Calculated properties

| formula | symmetry | measured | method | shear modulus [GPa] | Young's modulus [GPa] | Poisson ratio | density [g/cm³] | hydrostatic bulk modulus [GPa] | universal anisotropy index |
|---|---|---|---|---|---|---|---|---|---|
| monoclinic C₆H₄BrCu₂N₅ | No. 9 | - | r2SCAN+rVV10 | 18.2 | 46.6 | 0.28 | 2.91 | 22.3 | 7.1 |
| orthorhombic Zr₃CP | No. 63 | - | r²SCAN | 104 | 259 | 0.24 | 6.31 | 164 | 0.30 |
| hexagonal magnesium sulphide (MgS) | No. 186 | MgS (Fm-3m): density 2.66 g/cm³ (calculated from X-ray cell), bulk modulus 78.9 GPa (powder, high-pressure equation of state) | r²SCAN | 21.2 | 56.9 | 0.34 | 2.06 | 59.9 | 0.14 |
| rhombohedral LaMg₃Bi₃ | No. 148 | - | r2SCAN+rVV10 | 23.9 | 59.0 | 0.23 | 6.18 | 36.9 | 0.25 |
| hexagonal CaNbGe₃ | No. 194 | - | r²SCAN | 51.1 | 130 | 0.27 | 5.71 | 94.4 | 0.05 |
| CuCd(AsO4)(OH) | Pnma | - | r²SCAN | 39.1 | 104 | 0.33 | 5.57 | 97.9 | 0.35 |
| orthorhombic YNi₅B₂ | No. 71 | - | r²SCAN | 93.0 | 241 | 0.29 | 7.61 | 195 | 0.71 |
| Y5Rh4Sn | P4/mmm | - | r²SCAN | 36.1 | 96.3 | 0.33 | 7.59 | 96.9 | 0.17 |
| orthorhombic CaRh₆Sn₆ | No. 71 | - | r²SCAN | 80.0 | 203 | 0.27 | 9.52 | 145 | 0.26 |
| cubic Ba₂PrSbO₆ | No. 225 | density 6.676 g/cm³ | r²SCAN | 64.7 | 167 | 0.29 | 6.52 | 135 | 0.84 |
| cubic Sr₂NiO₄ | No. 227 | - | r2SCAN+U | 35.8 | 96.1 | 0.34 | 4.61 | 102 | 0.93 |
| monoclinic La₂WCrC₃ | No. 8 | - | r²SCAN | 71.7 | 178 | 0.24 | 8.15 | 115 | 0.46 |
| α-MgPd₃ | No. 139 | - | r²SCAN | 43.0 | 117 | 0.36 | 9.39 | 144 | 2.4 |
| orthorhombic SrFePdAl₅ | No. 44 | - | r²SCAN | 48.2 | 119 | 0.23 | 4.29 | 73.2 | 0.11 |
| orthorhombic potassium silver carbonate (KAgCO₃) | No. 54 | KAgCO3 (phase not stated): density 3.769 g/cm³ | r²SCAN | 17.4 | 45.6 | 0.31 | 3.99 | 36.3 | 1.8 |
| orthorhombic Ba₂CaAl₂Ge₂ | No. 71 | - | r²SCAN | 22.2 | 55.3 | 0.24 | 4.11 | 35.2 | 0.78 |